Calculated properties

LiNbO3-type lithium metatantalate, +1.6% biaxial strain in the (10-10) plane by r²SCAN → lattice constant c 14.02 Å, density 7.282 g/cm³, mean distance to the nearest neighbour 1.937 Å, shortest distance from O to its first shell of neighbours 1.904 Å, longest distance from O to its first shell of neighbours 2.308 Å, strain normal to the (10-10) plane -0.854 % [experimental value: unstrained LiTaO3 (3m, R3c): density = 7.45 g/cm³ (single crystal); unstrained LiTaO3 (R3c): c = 13.784 Å (298 K)]
karelianite (divanadium trioxide), -1% biaxial strain in the (10-10) plane by PBEsol → lattice constant c 14.09 Å, density 5.367 g/cm³, mean distance to the nearest neighbour 1.936 Å, shortest distance from O to its first shell of neighbours 1.936 Å, longest distance from O to its first shell of neighbours 2.009 Å, strain normal to the (10-10) plane 1.077 % [experimental value: unstrained V2O3 (R-3c): density = 4.84 g/cm³; unstrained V2O3 (α-Al2O3 type, R-3c): a = 4.933, c = 13.94 Å]
rhombohedral O6 Sc1 Y3 (R-3), +2% uniaxial strain along [11-20] by r²SCAN → lattice constant c 10.85 Å, density 4.766 g/cm³, mean distance to the nearest neighbour 2.153 Å, shortest distance from Sc to its first shell of neighbours 2.101 Å, longest distance from Sc to its first shell of neighbours 2.163 Å, mean transverse strain -0.633 %
tetragonal Ge1 Mn3 (I4/mmm), -1% biaxial strain in the (100) plane by PBEsol (remark: not the ground state) → lattice constant c 6.779 Å, density 8.635 g/cm³, mean distance to the nearest neighbour 2.482 Å, shortest distance from Mn to its first shell of neighbours 2.481 Å, longest distance from Mn to its first shell of neighbours 2.596 Å, strain normal to the (100) plane 1.183 % [experimental value: unstrained Ge1 Mn3 (tetragonal D0_22 Heusler, I4/mmm): a = 3.816, c = 7.261 Å]
orthorhombic Hf2 O1 (Pnnm) by r²SCAN → lattice constant c 3.157 Å, density 13.55 g/cm³, mean distance to the nearest neighbour 2.262 Å, mean distance from Hf to its 3 nearest neighbours 2.268 Å
trigonal As4 Ca1 Mg5 (P-3m1), -4.5% biaxial strain in the (10-10) plane by HSE06 → lattice constant c 13.22 Å, density 3.641 g/cm³, mean distance to the nearest neighbour 2.646 Å, shortest distance from Ca to its first shell of neighbours 2.955 Å, longest distance from Ca to its first shell of neighbours 3.089 Å, strain normal to the (10-10) plane 3.583 %
hexagonal vanadium disilicide, -1.2% uniaxial strain along [11-20] by r²SCAN → lattice constant c 6.332 Å, density 4.788 g/cm³, mean distance to the nearest neighbour 2.471 Å, shortest distance from Si to its first shell of neighbours 2.462 Å, longest distance from Si to its first shell of neighbours 2.655 Å, mean transverse strain 0.159 % [experimental value: unstrained VSi2 (C40, P6222): density = 4.63 g/cm³; unstrained VSi2 (P6222): a = 4.571, c = 6.372 Å]
chalcopyrite copper gallium ditelluride, +2% uniaxial strain along [100] by HSE06 → lattice constant c 11.95 Å, density 5.796 g/cm³, mean distance to the nearest neighbour 2.614 Å, shortest distance from Te to its first shell of neighbours 2.603 Å, longest distance from Te to its first shell of neighbours 2.648 Å, mean transverse strain -0.663 % [experimental value: unstrained CuGaTe2 (I-42d): a = 5.99, c = 11.91 Å (experimental value quoted from Hahn et al.); unstrained CuGaTe2 (chalcopyrite, I-42d): density = 5.99 g/cm³]
rhombohedral ordered Sc0.5Al0.5N (R-3m), -2.4% uniaxial strain along [11-20] by r²SCAN → lattice constant c 14.82 Å, density 4.270 g/cm³, mean distance to the nearest neighbour 2.085 Å, shortest distance from Al to its first shell of neighbours 2.051 Å, longest distance from Al to its first shell of neighbours 2.124 Å, mean transverse strain 0.545 %
In2TiF6 (C2/m) by r2SCAN+rVV10 (remark: doubtful) → lattice constant c 6.860 Å
CuAu-type NbIr, -1.5% uniaxial strain along [100] by r²SCAN → lattice constant c 3.890 Å, density 15.05 g/cm³, mean distance to the nearest neighbour 2.798 Å, shortest distance from Ir to its first shell of neighbours 2.798 Å, longest distance from Ir to its first shell of neighbours 2.870 Å, mean transverse strain 0.388 % [experimental value: unstrained NbIr (L1_0, P4/mmm): density = 15.2 g/cm³; unstrained NbIr (P4/mmm): a = 2.848, c = 3.863 Å (diffraction)]
tetragonal C1 Ge1 Si2 (P-4m2), -1% uniaxial strain along [100] by r²SCAN → lattice constant c 9.969 Å, density 3.898 g/cm³, mean distance to the nearest neighbour 2.104 Å, shortest distance from Ge to its first shell of neighbours 2.285 Å, longest distance from Ge to its first shell of neighbours 2.302 Å, mean transverse strain 0.219 %